{"compound": "titanium(IV) oxide-II", "space_group": "No. 60", "method": "TASK", "calculated band gap [eV]": 3.51, "observed": "TiO2 (Pbcn): band gap 3.18 eV (powder, nanostructure, valence-loss EELS and UV-VIS diffuse reflectance)"}
{"compound": "AlZrTaO6", "space_group": "No. 102", "system": "neutral O vacancy defect (site 3 of 3), 36-atom cell, chemical potentials of the pure elements", "method": "GGA-PBEsol", "defect formation energy [eV]": 6.67}